SrLa3Ti4O12 (Pmm2), neutral Sr-on-La antisite (site 3 of 3), 40-atom cell / r²SCAN+SOC / N(E) within ~0.4 eV of EF: 0.342 states/eV per atom
S4 Sn3 Te4 Zr1 (P2/m) / r²SCAN+D3(BJ) / N(E) within ~0.4 eV of EF: 0.236 states/eV per atom
ScPdAu4 (C2/m), (010) surface, 17.3 Å film / r²SCAN / E_surf: 1.20 J/m2
Ca2 Ir2 La3 (110) (C2/m), 7.5 Å film / TASK / N(E) within ~0.2 eV of EF: 0.845 states/eV per atom
Ga3 Ge2 Pt1 Sc2 Y1 (Amm2) / optB88-vdW / N(E) within ~0.2 eV of EF: 0.470 states/eV per atom
Mg2 N3 P1 (Cmc2₁) / optB86b-vdW+U / theoretical max. energy gap near EF: 3.805 eV / theoretical HOMO-LUMO gap: 3.805 eV; vs observed: band gap = 5.0 eV (powder, diffuse reflectance)
TaNb3Co2Si4 (C2) / r²SCAN / mean bond length at the Nb site for 15-fold coordination: 2.905 Å / mean bond length at the Ta site for 15-fold coordination: 2.904 Å
Ca1 Cu2 Ge1 Se4 (100) (I4̄2m), 9.1 Å film / r²SCAN+rVV10+SOC (remark: doubtful: it includes the strain energy of another functional's geometry) / E_surf: 0.79 J/m2
Bi2 La1 Y1 (R3̄m) / TM / N(E) within ~0.2 eV of EF: 0.159 states/eV per atom / average electron speed at the Fermi level: 5.887 10⁵ m/s
Fe4 Hf5 Mn1 (P4/mmm) / PBEsol / lowest optical-branch frequency at the BZ center (negative for an imaginary mode): 45.98 cm-1
P4 Pd2 Sr1 (100) (I4/mmm), 3.4 Å film / HSE06 (remark: doubtful: it includes the strain energy of another functional's geometry) / E_surf: 0.73 J/m2
B1 Co6 Ti2 (Fm3̄m) / PET-OMat-S (machine-learned potential) / atomic volume: 10.9 Å^3/atom
Cd1 Cl3 F1 Rb2 (Immm), Ba_Rb, 1 in 10 / r²SCAN+rVV10+SOC (remark: doubtful: it includes the strain energy of another functional's geometry) / substitution energy: -0.72 eV
Mn4FePtNi4 (P4mm), (110) surface, 8.2 Å film / PET-OMat-S (machine-learned potential) / E_surf: 1.85 J/m2
Ir1 Ni2 Ru4 (P3m1), Mn_Ni (site 4 of 4), 25% Mn / HSE12 / N(E) within ~0.4 eV of EF: 0.566 states/eV per atom
Mn1 Pt3 Si4 Y2 (P4̄m2), Mo_Mn, 1 in 4 / PBEsol (remark: doubtful: the cells may be in different spin or electronic states, so their differences needn't come from the stated change) / substitution energy: 0.16 eV
Cu2 Pt3 W1 (110) (P4/mmm), 3.9 Å film / MS-PBEl / theoretical Eg: 0.00 eV
Ni4 Si1 Y1 (Cmmm) / r²SCAN / N(E) within ~0.4 eV of EF: 0.601 states/eV per atom
Co2 Fe1 Ni2 Ru3 (Fmm2) / HISS / N(E) within ~0.4 eV of EF: 0.353 states/eV per atom / degree of spin polarisation around EF: -14.99 % / highest spin magnetic moment among all atomic sites: 3.278 Bohr magnetons
Se2 Zr1 (Pca2₁) / PBEsol / atomic volume: 22.5 Å^3/atom
Ag1 Cu19 (P1̄) / HSE12s / N(E) within ~0.4 eV of EF: 0.218 states/eV per atom
Fe1 Mn1 P2 Zr1 (I4̄m2), Sc_Zr, 1 in 5 / TM / N(E) within ~0.4 eV of EF: 0.596 states/eV per atom
Cu2 P1 S4 (I4̄2m) / rMS-RPBEl / N(E) within ~0.2 eV of EF: 0.950 states/eV per atom
WCoNi2 (I4/mmm), (100) surface, 5.2 Å film / HSE03 / net spin moment: 0.42 Bohr magnetons per atom
Y3RuO7 (C2221), Zr substituting for Y (6-fold site), 1 in 12 / HSE06 (remark: not the ground state; doubtful: it includes the strain energy of another functional's geometry) / substitution energy: -0.09 eV
Bi1 N2 Sn1 Ti4 (P6̄m2), neutral Vac_N, 32-atom cell / MVS / N(E) within ~0.4 eV of EF: 0.639 states/eV per atom
Co2 Cu1 Ni1 (I4̄m2) / MACE-MPA-0 (machine-learned potential) (remark: without LO-TO splitting) / top zone-centre optical mode: 251 cm-1
Ag2 In2 S1 Te3 (C2) / DD-RSH-CAM / theoretical Eg: 1.20 eV
Al3 Mn1 Ni2, (110) surface slab, about 8 Å thick, with In for the outermost Al / TM / N(E) within ~0.2 eV of EF: 0.473 states/eV per atom / degree of spin polarisation around EF: 0.71 % / highest spin magnetic moment among all atomic sites: 2.897 Bohr magnetons
tetragonal SrTiO3 (I4/mcm), Ir substituting for Ti, 1 in 8 / MACE-MPA-0 (machine-learned potential) / substitution energy: 7.68 eV
Ba1 N2 Zr1, (100) surface slab, about 10 Å thick / sX-LDA / theoretical Eg: 1.70 eV
Zn3HgS2Se2 (C2) / Stillinger-Weber (force field) / bulk modulus B: 77 GPa